{"formula": "Bi2Se2Te", "case": "sheet, +1% biaxial strain in its plane", "xc": "DFT (LDA)", "softest optical mode frequency at q = 0 (negative if unstable) [cm-1]": 43.47}
{"formula": "Pt2TlZn", "sg": "No. 123", "xc": "PET-OMat-S (machine-learned potential)", "C11 [GPa]": 160.7, "C12 [GPa]": 88.45, "C13 [GPa]": 106.9, "C33 [GPa]": 139.3, "C44 [GPa]": -20.18}
{"formula": "ScGe2SbTe5", "sg": "No. 156", "case": "+2.4% biaxial strain parallel to (0001), zero out-of-plane strain", "xc": "DFT (LDA)", "reciprocal of the direction-averaged inverse hole effective mass [m₀]": 0.142, "E(ε) − E(0) [meV/atom]": 10.49, "mean in-plane normal stress in the tension-positive convention [GPa]": 2.538}
{"formula": "Fe2CoNi", "sg": "No. 47", "xc": "DFT-PBEsol", "electronic DOS in a window of about ±0.2 eV centered on the Fermi energy [states/eV per atom]": 1.453, "mean magnitude of the group velocity on the Fermi surface [10⁵ m/s]": 2.276, "spin polarisation of the electronic states near the Fermi level [%]": 28.54, "maximum spin magnetic moment on a single atom [μB]": 2.003}
{"formula": "zincblende AlP", "sg": "No. 216", "case": "uniaxial [110] strain of -4.5%, laterally clamped", "xc": "GW (G0W0 from PBE)", "calculated minimum direct energy gap [eV]": 4.077, "observed": "unstrained AlP (cubic, F-43m): smallest direct gap 3.6 eV (4.2 K, at Γ point)"}
{"formula": "Sr2TiVO6", "sg": "No. 123", "xc": "DFT-PBEsol", "electronic DOS in a window of about ±0.2 eV centered on the Fermi energy [states/eV per atom]": 0.253, "spin polarisation of the electronic states near the Fermi level [%]": 36.05, "maximum spin magnetic moment on a single atom [μB]": 0.375}
{"formula": "GeSnSe4", "case": "2D sheet", "xc": "PW91", "EA [eV]": 5.51}
{"formula": "AuAg2Cu2In7", "sg": "No. 3", "xc": "MACE-MPA-0 (machine-learned potential)", "V/N [A^3/atom]": 21.2}
{"formula": "Ge3N4", "sg": "No. 220", "xc": "DFT-PBE", "remark": "without LO-TO splitting", "maximum zone-center phonon frequency (no LO-TO splitting) [cm-1]": 811, "observed": "Ge3N4 (Fd-3m): highest zone-centre phonon 856 cm⁻¹ (powder, Raman spectroscopy)"}
{"formula": "HfTi3Si4", "sg": "Pm", "case": "+2% biaxial strain in the (001) plane, other dimensions held", "xc": "DFT (r2SCAN)", "remark": "doubtful", "E(ε) − E(0) [meV/atom]": 13.41}
{"formula": "B8 BaO", "case": "+1% biaxial strain parallel to (0001), zero out-of-plane strain", "xc": "PBE+SOC", "E(ε) − E(0) [meV/atom]": 2.276, "mean in-plane normal stress in the tension-positive convention [GPa]": 1.704}
{"formula": "HfZr2SiO8", "sg": "No. 82", "case": "lattice parameters set to HfZr2TiO8 values", "xc": "DFT-PBEsol", "calculated band gap Eg [eV]": 4.01}
{"formula": "PdNi3", "sg": "No. 123", "xc": "DFT-PBEsol", "V/N [A^3/atom]": 11.5}
{"formula": "Ca3Zn4Sb4", "sg": "No. 71", "xc": "DFT-PBEsol", "ΔHf [eV/atom]": -0.47}
{"formula": "InGa5N6", "sg": "No. 146", "case": "+1.6% biaxial strain parallel to (11-20), zero out-of-plane strain", "xc": "GLLB-SC", "reciprocal of the direction-averaged inverse hole effective mass [m₀]": 0.366}
{"formula": "MnFeNi2", "sg": "No. 47", "case": "(001)-plane biaxial strain: -2%", "xc": "MEAM (force field)", "E(ε) − E(0) [meV/atom]": 8.881, "mean in-plane normal stress in the tension-positive convention [GPa]": -6.208}
{"formula": "LaCu2Sn2", "sg": "No. 129", "case": "uniaxial [001] strain of +4.5%, laterally clamped", "xc": "DFT (r2SCAN)", "E(ε) − E(0) [meV/atom]": 15.20, "uniaxial normal stress (compression negative) [GPa]": 5.065}
{"formula": "BaMn2Bi2", "sg": "No. 139", "case": "(100)-plane biaxial strain: +3.6%", "xc": "DFT-PBEsol", "lattice parameter c [angstrom]": 14.66, "mass density [g/cm3]": 7.736, "average distance from each atom to its closest neighbor [angstrom]": 2.957, "shortest center-to-vertex distance in the Mn coordination polyhedron [angstrom]": 2.772, "maximum distance from Mn to its first-shell neighbors [angstrom]": 3.126, "strain component in the direction normal to (100) [%]": -2.400, "observed": "unstrained BaMn2Bi2 (ThCr2Si2-type tetragonal, I4/mmm): a = 4.49, c = 14.687 Å (300 K, powder XRD)"}
{"formula": "ZrHfS2Se2", "sg": "P-3m1", "xc": "PBE+D3(BJ)", "remark": "doubtful: the gap is so narrow that the bands may be crossed or inverted", "calculated minimum direct energy gap [eV]": 0.671}
{"formula": "AuPdNi2", "sg": "I-4m2", "xc": "EAM (force field)", "V/N [A^3/atom]": 13.6}
{"formula": "TaWSe2Te2", "sg": "No. 187", "case": "-3% axial strain in the [1-100] direction", "xc": "revTPSS", "electronic DOS in a window of about ±0.2 eV centered on the Fermi energy [states/eV per atom]": 0.545}
{"formula": "SiGe7", "sg": "No. 215", "case": "(110)-plane biaxial strain: -2%", "xc": "GFN1-xTB (tight binding)", "remark": "without LO-TO splitting", "maximum zone-center phonon frequency (no LO-TO splitting) [cm-1]": 332}
{"formula": "Sn7Ge3C2", "sg": "No. 156", "xc": "PBE+SOC", "electronic DOS in a window of about ±0.4 eV centered on the Fermi energy [states/eV per atom]": 0.289}
{"formula": "Mo4FeNiB4", "sg": "No. 12", "xc": "revPBE", "ΔHf [eV/atom]": -0.47}